First-principles data

Ca6VO8 [Fm-3m] / DFT-HSE06 / calculated band gap Eg: 3.04 eV
Ba₂MnTe₃ [Pnma] / DFT-HSE06 / calculated band gap Eg: 2.09 eV
CsTe₂S₄ [P1] / DFT-HSE06 / calculated band gap Eg: 2.31 eV
potassium tetrafluoroaurate [I4/mcm] / DFT-r2SCAN / calculated band gap Eg: 2.94 eV
ZnAl₂GeN₄ [I-42m] / DFT-r2SCAN / calculated band gap Eg: 3.34 eV
Ca₆SnO₈ [Fm-3m], NM calculation / r²SCAN+rVV10 / calculated band gap Eg: 3.84 eV
Cu2Al6O5(BO3)4 [Cm] / DFT-HSE06 / calculated band gap Eg: 4.14 eV
Fe₂Co₂Al [R-3m] / r²SCAN+rVV10 / calculated band gap Eg: 0.00 eV
Ti₂Ag [I4/mmm] / DFT-r2SCAN / calculated band gap Eg: 0.00 eV
cadmium tetraphosphide [P2₁/c] / DFT-HSE06 / calculated band gap Eg: 1.03 eV; vs experiment: band gap 1.15 eV (monoclinic, polycrystal, thermal gap from electrical measurements, resistivity and Hall constant)
CaY2Te4 [P2/m] / G0W0 with spin-orbit coupling / calculated band gap Eg: 1.53 eV
SiPN₃ [Cc] / DFT-HSE06 / calculated band gap Eg: 5.82 eV
Sr₂SiS₄ [P2₁/m] / an optimally tuned hybrid with spin-orbit coupling / calculated band gap Eg: 4.86 eV; vs experiment: optical gap 4.35 eV (roughly, the onset of absorption, at an unstated temperature, by diffuse reflectance, on a powder)
Zn₂Sn₂As₃P [C2] / r²SCAN+rVV10 / calculated band gap Eg: 0.58 eV
Na2SiTe4 [P21/c] / HSEsol / calculated band gap Eg: 1.58 eV
4H-barium manganite / r²SCAN+U / calculated band gap Eg: 2.22 eV
ZrSnO₄ [P2/c] / DFT-HSE06 / calculated band gap Eg: 5.24 eV
ScZr₆N₈ [Fm-3m] / DFT-r2SCAN / calculated band gap Eg: 0.00 eV
Li₂B₂S₅ [Cmcm] / DFT-HSE06 / calculated band gap Eg: 3.45 eV
cristobalite-type BAsO4 [I-4] / DFT-HSE06 / calculated band gap Eg: 6.83 eV
lead sesquioxide [P2₁/c] / DFT-r2SCAN / calculated band gap Eg: 1.41 eV
KBa₂Ga₂F₁₁ [I4/mmm] / DFT-HSE06 / calculated band gap Eg: 8.67 eV
Y₃In₅O₁₂ [Ia-3d] / DFT-HSE06 / calculated band gap Eg: 3.46 eV
Nd10In3Te3 [P-62m] / DFT-r2SCAN (remark: 4f levels left out) / calculated band gap Eg: 0.00 eV